DFT results

| Formula | Space group | System | Method | Atomic volume [A^3/atom] | experiment |
|---|---|---|---|---|---|
| WTi3N4 | P3m1 | - | HISS+SOC | 12 | - |
| BaTiO3 (BTO) | R-3 | - | r²SCAN | 14 | BaTiO3 (R3m): volume = 12.84 Å³/atom (diffraction) |
| TiPb2O6 | P-31m | - | LDA | 12 | - |
| KCdI2Br | P4/mmm | - | PET-MAD-S 1.6 (machine-learned potential) | 38 | - |
| Ta6CN5 | P-31m | - | SCAN+rVV10 | 11 | - |
| ordered CdSe0.25Te0.75 | I-42m | - | PBEsol | 33 | - |
| Ca3MgPNI2 | Pm | - | r²SCAN | 25 | - |
| VNb2 | I4/mmm | - | PET-OMAD-S (machine-learned potential) | 16 | - |
| hcp Fe | P63/mmc | - | WC | 10 | Fe (Im-3m): volume = 11.84 Å³/atom (diffraction) |
| CdIn2SiAs4 | I-42m | - | HSE06 | 26 | - |
| Zn2SnTe2Se2 | P2 | 4 GPa | N12 | 26 | - |
| Si4Ge2SnC | Cm | - | HSE06 | 20 | - |
| MgHfIrGa | F-43m | - | r²SCAN | 17 | - |
| SrZrSi2O7 | C2 | - | rigid-ion Morse (force field) | 13 | SrZrSi2O7 (P21/c): volume = 13.28 Å³/atom (295 K, diffraction) |
| FrScO2 | P6_3/mmc | - | r²SCAN | 17 | - |
| Ga5P2As3 | C2 | - | SOGGA | 21 | - |
| BaMg3C4N8 | R-3m | - | PET-OMAD-S (machine-learned potential) | 13 | - |
| RuTi3CN | Amm2 | - | HISS | 12 | - |
| ordered SnPbS0.5SeTe0.5 | Pmm2 | - | r²SCAN | 30 | - |
| V5WC3 | P3m1 | - | r²SCAN | 11 | - |
| Ba2BiTaO6 | R-3 | - | HSE06 | 16 | - |
| ZnSF | C2 | - | PBEsol | 20 | - |
| In3GaAlN5 | Cm | - | HSE06 | 13 | - |
| Ta3MoW4 | P4/mmm | - | vdW-DF3-opt1 | 16 | - |